DFT results

When Na8Pd4TeS7 in Cm is calculated with rev-vdW-DF2, the calculated band gap is 0.18 eV.

We ran HSE on tetragonal RbB$_2$PO$_6$ in I$\bar{4}$2d, no. 122 and found that its calculated band gap is 7.95 eV.

We ran r²SCAN on trigonal BaCa$_2$O$_3$ in P$\bar{3}$m1, no. 164 and found that its calculated band gap is 2.90 eV.

We ran HSE on rhombohedral SbAsTe$_3$ in R3m, no. 160 and found that its calculated band gap is 0.48 eV.

When tetragonal Tb$_2$MnO$_4$(PO$_4$) in I$\bar{4}$m2, no. 119 is calculated with HSE (remark: 4f levels left out), the calculated band gap is 3.21 eV.

We ran HSE on trigonal Li$_2$ThP$_2$ in P$\bar{3}$m1, no. 164 and found that its calculated band gap is 1.70 eV.

When Li2Cu4TaVS8 in P-42m is calculated with HSE, the calculated band gap is 2.02 eV.

We ran r²SCAN on rhombohedral SrHg$_3$Ti$_4$O$_{12}$ in R3, no. 146 and found that its calculated band gap is 1.97 eV.

When tetragonal MgBe$_4$S$_5$ in I$\bar{4}$, no. 82 is calculated with HSE, the calculated band gap is 4.22 eV.

When rhombohedral Al$_6$Sb$_4$Te$_3$ in R3, no. 146 is calculated with HSE, the calculated band gap is 1.72 eV.

When cubic Hf$_3$Pt$_3$Sb$_4$ in I$\bar{4}$3d, no. 220 is calculated with r²SCAN, the calculated band gap is 0.98 eV.

We ran r²SCAN on rhombohedral Cu$_5$Zn$_4$Al in R$\bar{3}$m, no. 166 and found that its calculated band gap is 0.00 eV.

When body-centered tetragonal zinc(II) oxide is calculated with DD-RSH-CAM with spin-orbit coupling, the calculated band gap is 4.04 eV. As measured, ZnO (hexagonal) has a band gap of 3.3 eV (4 K, direct).

When RbMnZrF7 in C2/m is calculated with r²SCAN+U+rVV10, the calculated band gap is 4.76 eV.

We ran HSE on theta-aluminum oxide and found that its calculated band gap is 6.60 eV. As measured, it has a band gap of 7.4 eV (θ).

We ran HSE on half-Heusler VCoGe and found that its calculated band gap is 1.61 eV.

When orthorhombic Ba$_2$SiS$_4$ (barium thiosilicate) in Pnma, no. 62 is calculated with HSE, the calculated band gap is 4.08 eV.

When rhombohedral ordered Ga$_{1.5}$Al$_{0.5}$O$_3$ in R3, no. 146 (start: r²SCAN) is calculated with GW (G0W0 from r²SCAN), the calculated band gap is 6.01 eV. Measurements on Ga1.5Al0.5O3 (alloy, monoclinic beta, C2/m) find a band gap of 5.15 eV (film, XPS energy loss onset).

When cubic Ag$_3$TaTe$_4$ in P$\bar{4}$3m, no. 215 is calculated with HSE, the calculated band gap is 1.90 eV.

When Ga4GeSb2Se in I-42m is calculated with HSE, the calculated band gap is 0.71 eV.

When rhombohedral KGeSb in R$\bar{3}$m, no. 166 is calculated with HSE, the calculated band gap is 0.84 eV.

We ran HSE on CsGaSi7Te12 in P1 and found that its calculated band gap is 2.47 eV.

We ran r²SCAN0 on Rb2HfO3 in Cmce and found that its calculated band gap is 5.83 eV.

We ran r²SCAN on Si3N4 in P3 and found that its calculated band gap is 5.24 eV. When Si3N4 (amorphous) is measured, the band gap is 5.0 eV (298 K).

We ran r²SCAN on tetragonal MoAlGe$_2$ in P4$_2$nm, no. 102 and found that its calculated band gap is 0.00 eV.

We ran r²SCAN on La2BeGeO6 in C2 and found that its calculated band gap is 4.48 eV.

We ran HSE on triclinic ordered NaMg$_{0.5}$Cd$_{1.5}$AlTe$_4$ in P1, no. 1 and found that its calculated band gap is 2.24 eV.

We ran HSE06 with spin-orbit coupling on rhombohedral ordered Sn$_{0.5}$Ge$_{0.5}$Te$_{0.5}$Se$_{0.5}$ in R3m, no. 160 and found that its calculated band gap is 0.53 eV.

We ran HSE on orthorhombic Li$_6$C$_3$Cl$_2$ in Pbca, no. 61 and found that its calculated band gap is 3.19 eV.

When tetragonal InAl$_2$Sb$_3$ in P$\bar{4}$m2, no. 115 is calculated with HSE, the calculated band gap is 1.47 eV.

When tetragonal ClF (chlorine monofluoride) in I4mm, no. 107 is calculated with HSE, the calculated band gap is 4.03 eV.

We ran HSE on monoclinic Tl$_2$PtI$_6$ in P2$_1$/c, no. 14 and found that its calculated band gap is 1.26 eV.